compound & space group & system & theory & remark & result & expt. \\
\hline
magnesium arsenate & P2_1/c & hole transport & r2SCAN + spin-orbit coupling & The holes are so heavy that they may hop rather than move in bands, which the calculation assumes & Seebeck coefficient (1e+18 cm⁻³ doping, 600 K) 866 μV K⁻¹; Seebeck coefficient (1e+19 cm⁻³ doping, 600 K) 668 μV K⁻¹; Seebeck coefficient (1e+20 cm⁻³ doping, 600 K) 469 μV K⁻¹; Seebeck coefficient (1e+21 cm⁻³ doping, 600 K) 269 μV K⁻¹ & - \\
AlCrMoO6 & P4_2nm & - & r2SCAN+U and HSE06 & - & maximum squared thickness-shear coupling factor 1.5 %; max. e31,f (clamped film) 0.62 C/m2; max. energy harvesting FoM 1.9 GPa & - \\
GaSiTe3 & P-31m & - & r2SCAN+rVV10 & - & u_rms of Ga along c at 298 K 0.191 Å; rms displacement of Ga perpendicular to c at 298 K 0.124 Å; u_rms of Si along c at 298 K 0.160 Å; rms displacement of Si perpendicular to c at 298 K 0.098 Å; u_rms of Te along c at 298 K 0.161 Å; rms displacement of Te perpendicular to c at 298 K 0.108 Å & - \\
Pr2Fe2O3S2 & I4/mmm & - & r2SCAN and HSE06 & - & static dielectric constant 24.1 & - \\
Mg2MnTaO6 & P1 & - & r2SCAN+U and HSE06 & - & ion-clamped dielectric constant 4.29; ionic contribution to the dielectric constant 14.1; n 2.07; Δn 0.132; sub-bandgap reflectance 0.122; electronic part of the polarisability (α_el) 13.3 Å³ per formula unit & - \\
cesium hexafluoromanganate(IV) & Fm-3m & - & HSE & - & ion-clamped dielectric constant 2.16; n 1.47; Δn 0.000; sub-bandgap reflectance 0.036; electronic part of the polarisability (α_el) 11.9 Å³ per formula unit & - \\
CeBiOS2 & P4/nmm & T/K = 300 & r2SCAN+rVV10 & - & 3rd-order/2nd-order force ratio in percent for thermal displacements with classical statistics 19; Γ_4ph as a percentage of Γ_total for heat-carrying phonons 9; coherence contribution to lattice thermal conductivity in percent 11 & - \\
Mg2AsN3 & Cmc2_1 & hole transport & HSE06 + spin-orbit coupling & - & maximum power factor divided by relaxation time at 300 K with a Seebeck coefficient magnitude of at least 100 μV/K 20 ×10¹⁰ W/(m K² s) & - \\
boron carbide & Cm & - & r²SCAN & - & highest lattice vibrational frequency 1651 cm-1; maximum longitudinal phonon frequency at the Gamma point 1650 cm-1; ⟨ω_ph⟩ 751 cm-1; T_D derived from the average phonon frequency 1440 K; maximum phonon gap width Δω_max 456 cm-1; phonon zero-point energy E_ZP 139.6 meV/atom & B4C (R-3m): Debye temperature = 1480 K (polycrystal, from elastic constants, ultrasonic pulse-echo overlap) \\
WO(P2O7) & C2/m & - & r2SCAN+rVV10 & - & highest lattice vibrational frequency 1373 cm-1; maximum longitudinal phonon frequency at the Gamma point 1372 cm-1; ⟨ω_ph⟩ 518 cm-1; T_D derived from the average phonon frequency 994 K; maximum phonon gap width Δω_max 133 cm-1; phonon zero-point energy E_ZP 96.3 meV/atom & - \\
PbBi6Te10 & R-3m & T/K = 300 & r2SCAN+rVV10 & - & median mean free path of heat-carrying phonons 20 nm; thermal-conductivity-weighted median phonon group velocity 1.1 km/s; median lifetime of the phonons responsible for heat conduction 15 ps & - \\
SrInAs & Pnma & - & HSE06 + spin-orbit coupling & - & intrinsic σ/τ along c at 300 K 26 ×10¹⁸ per Ω m s; intrinsic σ/τ along c at 600 K 29 ×10¹⁸ per Ω m s; intrinsic σ/τ along c at 900 K 33 ×10¹⁸ per Ω m s & - \\